r2SCAN run on In2NP in P-4m2, on the lattice of In2NAs finished: average nearest-neighbour interatomic distance = 2.346 angstrom, ⟨d⟩ from the P site to its 4 NNs = 2.537 angstrom
PBEsol run on Sc4Bi3Sb in Pm-3m finished: mean atomic volume = 25.8 A^3/atom
PET-OMAD-S (machine-learned potential) run on TiZr2N3 in I4/mmm finished: bulk modulus K = 238 GPa
PET-OMat-S (machine-learned potential) run on galena (PbS) in Fm-3m finished: mean atomic volume = 27.0 A^3/atom [measured: volume 25.98 Å³/atom (200 K, diffraction)]
PBEsol+D3(BJ) run on fluorite CdF2 finished: mean atomic volume = 12.8 A^3/atom [measured: volume 13.03 Å³/atom (diffraction)]
r2SCAN run on LuAu2 in Fd-3m finished: bulk modulus K = 125 GPa
PBEsol run on Au2CuIn in P3m1 finished: basal-plane ρλ = 12.29 10⁻¹⁶ Ω m², product of resistivity and electron mean free path along the c direction = 12.67 10⁻¹⁶ Ω m², νH = 0.421, longitudinal acoustic velocity (polycrystalline average) = 3.271 km/s, aggregate shear-wave velocity VS = 1.209 km/s, elastic-constant Debye temperature TD = 158.9 K
PBEsol run on RbYS2 in R-3m finished: elastic stiffness constant C33 = 83.37 GPa, elastic stiffness constant C44 = 28.24 GPa, νH = 0.243, longitudinal acoustic velocity (polycrystalline average) = 4.760 km/s, aggregate shear-wave velocity VS = 2.774 km/s, elastic-constant Debye temperature TD = 307.6 K
optB88-vdW run on cubic BAs in F-43m finished: mean atomic volume = 14.0 A^3/atom [measured: volume 13.63 Å³/atom (diffraction)]
GW (G0W0 from PBE) run on rocksalt PbSe in Fm-3m, -0.8% biaxial strain in the (001) plane finished: calculated band gap = 0.53 eV [measured: unstrained PbSe (Fm-3m): band gap 0.27 eV (approximate)]
GFN1-xTB (tight binding) run on epsilon-Ti2N in P42/mnm, +2.4% biaxial strain in the (001) plane finished: mean atomic volume = 12.7 A^3/atom [measured: unstrained Ti2N (P42/mnm): volume 12.37 Å³/atom (diffraction)]
PBE run on CuAu-type InGaP2 finished: energy of mixing ΔE_mix (reference states: InP and GaP, both in space group F-43m) = 20.50 meV atom⁻¹